{"formula": "SrMgPt2Al", "sg": "I-4m2", "xc": "SevenNet-0 (machine-learned potential)", "volume [Å^3/atom]": 21}
{"formula": "In5GaS8", "sg": "I-4", "xc": "HSE06 hybrid DFT", "volume [Å^3/atom]": 23}
{"formula": "B2 PdMn", "case": "biaxial ε_∥ = -1.2%, (001) plane", "experiment": "unstrained PdMn (Pm-3m): volume = 15.63 Å³/atom (diffraction)", "xc": "MACE-MPA-0 (machine-learned potential)", "remark": "not the ground state", "volume [Å^3/atom]": 15}
{"formula": "AsS2", "sg": "C2", "xc": "DFT-LDA", "remark": "doubtful: it relaxed to a cell whose proportions differ from the given one's by over 8%", "volume [Å^3/atom]": 20}